Computed values

Fe1 Si1 V2 (Fm-3m)
functional: DFT-PBEsol
remark: not the ground state
crystal density: 6.339 g/cm^3
mean nearest-neighbour (NN) spacing: 2.510 Å
a-axis length: 5.796 Å
avg. NN distance at the Fe site (8 neighbors): 2.510 Å

Ag2 Al3 Y1 (P6/mmm)
functional: DFT-PBEsol
crystal density: 5.718 g/cm^3
mean nearest-neighbour (NN) spacing: 2.703 Å
a-axis length: 9.564 Å
unit cell dimension c: 4.241 Å
avg. NN distance at the Ag site (6 neighbors): 2.624 Å

Na1 Sb2 (Fd-3m)
functional: DFT-PBEsol
crystal density: 4.955 g/cm^3
mean nearest-neighbour (NN) spacing: 3.343 Å
a-axis length: 8.940 Å
avg. NN distance at the Na site (16 neighbors): 3.747 Å

Ca1 O8 Pb1 Pt6 (Pm-3)
functional: DFT-PBE
crystal density: 12.48 g/cm^3
mean nearest-neighbour (NN) spacing: 2.147 Å
a-axis length: 5.902 Å
avg. NN distance at the Pb site (8 neighbors): 2.655 Å

Al6 Co2 Ni1 (P-3m1)
functional: DFT (LDA)
crystal density: 4.337 g/cm^3
mean nearest-neighbour (NN) spacing: 2.404 Å
a-axis length: 3.945 Å
unit cell dimension c: 9.615 Å
average distance from the Al site to its first coordination shell: 2.534 Å

PbSi3C3Sn (Pmm2)
functional: DFT-PBE
crystal density: 6.056 g/cm^3
mean nearest-neighbour (NN) spacing: 2.098 Å
a-axis length: 3.166 Å
cell length b: 7.763 Å
unit cell dimension c: 4.978 Å
avg. NN distance at the Pb site (4 neighbors): 2.824 Å

Al8 As4 N1 Sb3 (P3m1)
functional: DFT-PBEsol
crystal density: 3.954 g/cm^3
mean nearest-neighbour (NN) spacing: 2.411 Å
a-axis length: 4.035 Å
unit cell dimension c: 26.65 Å
average distance from the Al site to its first coordination shell: 2.476 Å

ordered InAs0.5P0.5 (P-4m2)
functional: DFT-PBEsol
crystal density: 6.637 g/cm^3
mean nearest-neighbour (NN) spacing: 2.743 Å
a-axis length: 5.314 Å
unit cell dimension c: 2.973 Å
avg. NN distance at the P site (10 neighbors): 3.110 Å

ordered Sn0.5Ge0.5O (Pmn2_1)
functional: rVV10
crystal density: 4.962 g/cm^3
mean nearest-neighbour (NN) spacing: 2.034 Å
a-axis length: 3.294 Å
cell length b: 9.807 Å
unit cell dimension c: 4.627 Å
avg. NN distance at the O site (3 neighbors): 2.076 Å

H1 Si3 Y5 (P6_3/mcm)
functional: DFT-PBE
crystal density: 4.531 g/cm^3
mean nearest-neighbour (NN) spacing: 2.812 Å
a-axis length: 8.464 Å
unit cell dimension c: 6.258 Å
avg. NN distance at the H site (6 neighbors): 2.635 Å

Hf1 O3 Zn1 (Cm)
functional: DFT-PBE
crystal density: 7.811 g/cm^3
mean nearest-neighbour (NN) spacing: 1.983 Å
a-axis length: 13.87 Å
cell length b: 3.336 Å
unit cell dimension c: 5.426 Å
∠(a, c) of the conventional cell: 98.67 °

vanadium dioxide (VO2) (I4_1/amd)
functional: DFT-PBE
crystal density: 4.184 g/cm^3
mean nearest-neighbour (NN) spacing: 1.923 Å
a-axis length: 3.765 Å
unit cell dimension c: 9.288 Å
avg. NN distance at the V site (6 neighbors): 1.925 Å
measured: VO2 (P21/c): density 4.65 g/cm³ (specific gravity)

PtIrSi2 (P21/m)
functional: DFT-PBE
crystal density: 12.34 g/cm^3
mean nearest-neighbour (NN) spacing: 2.423 Å
a-axis length: 5.473 Å
cell length b: 3.580 Å
unit cell dimension c: 6.095 Å
∠(a, c) of the conventional cell: 90.65 °

MnO (P42/mmc)
functional: DFT-PBE
remark: not the ground state
crystal density: 5.039 g/cm^3
mean nearest-neighbour (NN) spacing: 1.980 Å
a-axis length: 3.024 Å
unit cell dimension c: 5.112 Å
avg. NN distance at the Mn site (4 neighbors): 1.980 Å
measured: MnO (Fm-3m): density 5.39 g/cm³ (single crystal, 298 K)

ordered Ga0.2Al0.8As (Cm)
functional: DFT-PBEsol
crystal density: 4.007 g/cm^3
mean nearest-neighbour (NN) spacing: 2.458 Å
a-axis length: 13.32 Å
cell length b: 4.017 Å
unit cell dimension c: 9.833 Å
∠(a, c) of the conventional cell: 119.5 °

Ge5 Pb1 Sn2 (R3m)
functional: DFT (r2SCAN)
crystal density: 5.979 g/cm^3
mean nearest-neighbour (NN) spacing: 2.590 Å
a-axis length: 4.258 Å
unit cell dimension c: 42.87 Å
avg. NN distance at the Pb site (4 neighbors): 2.791 Å

As1 Hg1 K2 (P6_3/mmc)
functional: DFT-PBEsol
crystal density: 4.774 g/cm^3
mean nearest-neighbour (NN) spacing: 3.228 Å
a-axis length: 5.193 Å
unit cell dimension c: 10.54 Å
avg. NN distance at the Hg site (3 neighbors): 2.998 Å

C4 Hf1 Si3 (R3m)
functional: DFT-PBEsol
crystal density: 5.556 g/cm^3
mean nearest-neighbour (NN) spacing: 1.920 Å
a-axis length: 3.175 Å
unit cell dimension c: 31.93 Å
avg. NN distance at the Hf site (4 neighbors): 2.104 Å

cubic sodium niobium oxide
functional: DFT-PBEsol
crystal density: 4.442 g/cm^3
mean nearest-neighbour (NN) spacing: 2.134 Å
a-axis length: 3.942 Å
avg. NN distance at the Na site (12 neighbors): 2.788 Å
measured: a = 3.942 Å (cubic perovskite); NaNbO3 (lueshite, Pbcm): density 4.44 g/cm³

ordered CoPtSi0.5Ge0.5 (P-6m2)
functional: DFT-PBEsol
crystal density: 12.97 g/cm^3
mean nearest-neighbour (NN) spacing: 2.450 Å
a-axis length: 4.132 Å
unit cell dimension c: 5.270 Å
avg. NN distance at the Pt site (11 neighbors): 2.616 Å

B2 Si1 Ta3 (P-3m1)
functional: DFT (LDA)
crystal density: 12.39 g/cm^3
mean nearest-neighbour (NN) spacing: 2.301 Å
a-axis length: 3.244 Å
unit cell dimension c: 8.714 Å
avg. NN distance at the B site (6 neighbors): 2.257 Å

sodium hexafluorophosphate (NaPF6) (Fm-3m)
functional: DFT-PBEsol
crystal density: 2.313 g/cm^3
mean nearest-neighbour (NN) spacing: 1.705 Å
a-axis length: 7.843 Å
avg. NN distance at the P site (6 neighbors): 1.620 Å
measured: density 2.369 g/cm³ (298 K), a = 7.614 Å (diffraction)

Sn3SiGe4 (P-43m), +0.8% biaxial strain in the (001) plane
functional: DFT-PBE
crystal density: 5.009 g/cm^3
mean nearest-neighbour (NN) spacing: 2.564 Å
minimum first-shell distance around Si: 2.496 Å
first-shell Si bond distance (max.): 2.496 Å
(001) out-of-plane strain: -0.670 %

Al2 Lu1 O6 Y1 (I-42m)
functional: DFT-PBE
crystal density: 6.815 g/cm^3
mean nearest-neighbour (NN) spacing: 1.963 Å
a-axis length: 5.218 Å
unit cell dimension c: 7.406 Å
avg. NN distance at the Y site (12 neighbors): 2.630 Å

O9 Sn1 Sr3 Ti2 (P-3m1)
functional: DFT-PBE
crystal density: 5.380 g/cm^3
mean nearest-neighbour (NN) spacing: 2.138 Å
a-axis length: 5.651 Å
unit cell dimension c: 6.934 Å
avg. NN distance at the Sr site (8 neighbors): 2.814 Å

Mn1 Nb1 P2 (P-3m1)
functional: DFT-PBE
crystal density: 6.030 g/cm^3
mean nearest-neighbour (NN) spacing: 2.395 Å
a-axis length: 3.317 Å
unit cell dimension c: 6.064 Å
avg. NN distance at the Nb site (6 neighbors): 2.547 Å

Na6Te2O8FCl (Fm-3m)
functional: DFT-PBEsol
crystal density: 3.095 g/cm^3
mean nearest-neighbour (NN) spacing: 2.068 Å
a-axis length: 10.73 Å

In1 N2 Y1 (P4/mmm)
functional: DFT-PBE
crystal density: 6.853 g/cm^3
mean nearest-neighbour (NN) spacing: 2.412 Å
a-axis length: 3.411 Å
unit cell dimension c: 4.825 Å
avg. NN distance at the Y site (6 neighbors): 2.412 Å

Ba3 O9 Pb2 Zr1 (P4/mmm)
functional: DFT-PBEsol
crystal density: 7.681 g/cm^3
mean nearest-neighbour (NN) spacing: 2.285 Å
a-axis length: 4.249 Å
unit cell dimension c: 12.71 Å
avg. NN distance at the Pb site (6 neighbors): 2.134 Å

H2 O1 Pb1 Sn1 (Pmmn)
functional: DFT-PBEsol
crystal density: 7.297 g/cm^3
mean nearest-neighbour (NN) spacing: 2.124 Å
a-axis length: 7.415 Å
cell length b: 7.654 Å
unit cell dimension c: 5.516 Å
avg. NN distance at the H site (4 neighbors): 2.407 Å

TlCl (Pm-3m)
functional: DFT-PBE
crystal density: 6.747 g/cm^3
mean nearest-neighbour (NN) spacing: 3.372 Å
a-axis length: 3.894 Å
d_min(Tl–any atom): 3.372 Å
measured: density 7.004 g/cm³ (cubic), a = 3.834 Å (CsCl type, 298 K)

In1 N4 Y3 (Pm-3m)
functional: DFT (LDA)
crystal density: 6.642 g/cm^3
mean nearest-neighbour (NN) spacing: 2.391 Å
a-axis length: 4.783 Å
avg. NN distance at the Y site (6 neighbors): 2.391 Å